Computed values

LDA run on WNi4 (#139) finished: mean atomic volume = 11.2 Å^3/atom [measured: WNi4 (I4/m): volume 11.67 Å³/atom (diffraction)]
PET-MAD-S 1.6 (machine-learned potential) run on Mg2Zn4Se4STe (#1) finished: B0 = 55 GPa
PBEsol+U run on Cu2ZnSnSe4 (I-42m), -2.4% uniaxial strain along [110] finished: E_strain = 3.059 meV atom⁻¹, uniaxial stress (tension positive) = -1.802 GPa
LDA run on Ba3BPO3 (#194) (remark: doubtful: it includes the strain energy of another functional's geometry) finished: formation energy = -2.46 eV/atom